compound  symmetry  system  observed  theory  remark  result
MgAg₈Sn₂ intermetallic  #12  (100) facet, t_film = 14.6 Å  -  DFT-HSE06  -  electronic density of states near the Fermi level (within about 0.2 eV) 0.244 states/eV per atom
RbIn₄I₅ (rubidium indium iodide)  -  (100) film, t_film ≈ 11 Å, surface ∥ parent {310}_cubic, outermost In → Li  -  DFT-HSE06  -  theoretical band gap 2.61 eV
BaSO4  Pnma  neutral O vacancy (site 2 of 3), 48-atom cell, from the pure elements  -  OFR2  doubtful: it includes the strain energy of another functional's geometry  ΔEf 2.66 eV
TiNi₃Al₄ intermetallic  #139  (100) facet, t_film = 5.8 Å  -  DFT-HSE06  -  electronic density of states near the Fermi level (within about 0.2 eV) 0.357 states/eV per atom; spin polarisation near the Fermi level 5.06 %; maximum site-projected spin moment 1.504 Bohr magnetons
Ge8SSe3Te4  Pm  As substituting for Te (site 4 of 4), 1 in 8  -  OFR2  doubtful: it includes the strain energy of another functional's geometry  substitution energy 0.49 eV
Au₃CuIn₂Sn₆ intermetallic  #164  (101̄0) facet, t_film = 7.6 Å  -  rev-vdW-DF2  -  electronic density of states near the Fermi level (within about 0.2 eV) 0.338 states/eV per atom
NbW₃ intermetallic  #225  neutral vacancy on the W sublattice (next to 4 Nb and 4 W), W-rich limit, 32-atom supercell  -  DFT-PBEsol  -  ΔEf 3.79 eV
Ta2MoAlN2  P21/m  neutral Mo vacancy, 24-atom cell, from the pure elements  -  DFT (LDA)  doubtful: it includes the strain energy of another functional's geometry  ΔEf 2.22 eV
Gd2Sn2O7  Fd-3m  Si substituting for Sn, 1 in 8  undoped Gd2Sn2O7 (Fd-3m): band gap 4.9 eV (experimental value quoted from Pei et al.)  DD-RSH-CAM  -  theoretical largest gap near EF 5.617 eV; theoretical energy separation between the highest filled and lowest empty states 5.617 eV; M_tot per cell 56 Bohr magnetons; maximum site-projected spin moment 6.979 Bohr magnetons
Pt3Pd2Zn4  P-3m1  (11-20) surface, 8.5 Å film  -  BLYP  -  electronic density of states near the Fermi level (within about 0.2 eV) 0.313 states/eV per atom
YMn₂Si₂ (yttrium manganese silicide)  #139  Mo-for-Mn substitution, 1 in every 10 substituted  -  SCAN+rVV10  -  electronic density of states near the Fermi level (within about 0.4 eV) 0.496 states/eV per atom; spin polarisation near the Fermi level -17.23 %; M_tot per cell 18.86 Bohr magnetons; maximum site-projected spin moment 2.548 Bohr magnetons
Sc2Rh5B2Si  P4/mbm  -  -  AM05  -  electronic density of states near the Fermi level (within about 0.4 eV) 0.276 states/eV per atom
Ba₂GeO₂Te₂  #11  neutral vacancy on the Te sublattice (site 1 of 2), 28-atom simulation cell, with respect to the elemental phases  -  DFT-HSE06  doubtful: it includes the strain energy of another functional's geometry  ΔEf 1.44 eV
CoSe₂ (cobalt selenide)  #12  (100) facet, t_film = 8.8 Å  -  DFT-r2SCAN  -  electronic density of states near the Fermi level (within about 0.2 eV) 0.595 states/eV per atom
BaCa₂Mg intermetallic  #123  (110) facet, t_film = 5.5 Å  -  DFT-HSE06  -  electronic density of states near the Fermi level (within about 0.2 eV) 1.129 states/eV per atom
PtNi3Al6  P3m1  (11-20) surface, 6.1 Å film  -  DFT-r2SCAN  -  work function φ 4.77 eV
Rb₂CdO₂ (rubidium cadmium oxide)  #60  (001) facet, t_film = 12.6 Å  -  DFT-HSE06  -  theoretical lowest direct bandgap 2.372 eV
WCo₃Ni₄ intermetallic  #139  Pd-for-Co substitution (next to 4 Co and 8 Ni), 1 in every 12 substituted  -  vdW-DF2  doubtful: it includes the strain energy of another functional's geometry  substitution energy 0.11 eV
KCaBr₃ (potassium calcium bromide)  #148  (0001) facet, t_film = 14.3 Å  -  PET-OMat-S+D3(BJ) (machine-learned potential)  -  surface energy 0.17 J/m^2
ScIn2CrO6  R3  Sn substituting for In (site 2 of 2), 1 in 8  -  HLE16  -  M_tot per cell 13 Bohr magnetons; maximum site-projected spin moment 3.306 Bohr magnetons
Co₈Pt₃ intermetallic  #12  (100) facet, t_film = 3.9 Å  -  r2SCAN+rVV10  -  electronic density of states near the Fermi level (within about 0.2 eV) 0.864 states/eV per atom; spin polarisation near the Fermi level -62.83 %; maximum site-projected spin moment 2.171 Bohr magnetons
W₂V₂S₇Se  #156  Cl-for-S substitution (site 6 of 7), 1 in every 21 substituted  -  MACE-MPA-0 (machine-learned potential)  doubtful: it includes the strain energy of another functional's geometry  substitution energy -0.47 eV
AgCu₅ intermetallic  #123  neutral vacancy on the Cu sublattice (site 1 of 3), 54-atom supercell  -  DFT-r2SCAN  -  average outward displacement of the defect's nearest neighbors -0.035 angstrom; maximum host-atom displacement 0.065 angstrom
Ta5W4  I4/mmm  -  -  HISS  -  electronic density of states near the Fermi level (within about 0.2 eV) 0.652 states/eV per atom